Calculated properties

According to r2SCAN+D3(BJ), Hf2ZrTiAsS7 (space group P1, #1) (dopant pair: middle) has a calculated gap between filled and empty levels of 0.000 eV.
At the PBEsol+D3(BJ) level, Cs3F2Cl (space group P-3m1) shows an electron effective mass of 0.41 electron masses.
At the hybrid DFT (HSE06) level, SrH4O2I2 (space group C2/m, #12) shows a calculated widest gap near the Fermi level of 5.266 eV and a calculated gap between filled and empty levels of 5.266 eV.
According to DFT-PBEsol, the point defect W_{Nb} in NbGaF6 (space group P312, #149) (1 of 6 replaced) (remark: doubtful) has a largest spin moment on one atom of 0.514 μB.
According to DFT (r2SCAN), the (100) surface of Rh5Ge3 (space group Pbam) (8.1 Å film) has a work function of 4.52 eV.
At the DFT (r2SCAN) level, Zr3Ti3Sn2Si (space group P-62m, #189) shows a lattice constant a of 7.280 Å and a lattice constant c of 3.887 Å.
According to hybrid DFT (HSE06), TaWB (space group P4/mbm) (remark: doubtful: it includes the strain energy of another functional's geometry) has a formation energy of -0.51 eV per atom.
At the hybrid DFT (HSE06) level, Ag2CdSiSeTe3 (space group Cm, #8) shows a volume of 30.1 Å³ per atom.
According to MACE-MPA-0 (machine-learned potential), the (110) face of NbCu2Zn3 (space group P4/mmm, #123) (8.0 Å thick) has a surface energy of 1.37 J/m².
At the HSE03 level, the (100) face of TiAl3N4 (space group I4/mmm, #139) (6.2 Å thick) shows a calculated band gap of 0.00 eV.
According to DD-RSH-CAM, the neutral point defect Ge_{i} in Ge2VF8 (space group C2/m, #12) (33-atom supercell) has a calculated gap between filled and empty levels of 3.789 eV, a net spin moment of the cell of 5 μB and a largest spin moment on one atom of 1.636 μB.
At the MACE-MPA-0+D3(BJ) (machine-learned potential) level, ordered SrS0.25Te0.75 (space group Cmmm, #65) shows a volume of 33.8 Å³ per atom.
At the DFT (r2SCAN) level, P substituting for Ga in hexagonal InGaO3 (space group P63/mmc) (1 in 6) shows a lattice constant a of 3.362 Å, a lattice constant c of 11.99 Å, a mean distance from the doped site to its 5 nearest neighbours of 1.678 Å and a change in volume per atom of 1.329 %.
At the hybrid DFT (HSE06) level, a film, in (110) orientation, of ordered Hg0.5Zn0.5S (roughly 8 angstroms thick, using the ordered phase's crystallographic axes, outermost sulfur atoms replaced by tellurium) shows an electron affinity of 3.54 eV.
According to DFT-PBEsol, trigonal LiNbO3 has a calculated widest gap near the Fermi level of 3.498 eV and a calculated gap between filled and empty levels of 3.498 eV. In experiments on it, the band gap is 3.97 eV (optical absorption edge).
At the DFT-PBEsol level, KAsSeO6 (space group P312) shows a bulk modulus of 68 GPa.